DFT-PBE predicts that wurtzite cadmium sulfide (under biaxial strain of +1% in the (0001) plane) has a theoretical bandgap of 1.09 eV. When unstrained CdS (P63mc) is measured, the band gap is 2.42 eV.
DFT-PBEsol gives BaSrTi2O6 in P4/mmm (on the lattice of BaSrHf2O6) a theoretical bandgap of 1.53 eV. Measurements on Ba0.5Sr0.5TiO3 (alloy, Pm-3m) find an optical gap of 3.2 eV (film, spin-coated at 8000 rpm on Si(100), annealed 850 C, reflectance Tauc plot).
WC gives tetragonal CsLiSnN2 in P-4m2 (under biaxial strain of +0.5% in the (001) plane) a theoretical bandgap of 0.50 eV.
DFT-HSE06 gives trigonal Pb2Si3C5 in P3m1 a theoretical bandgap of 0.99 eV.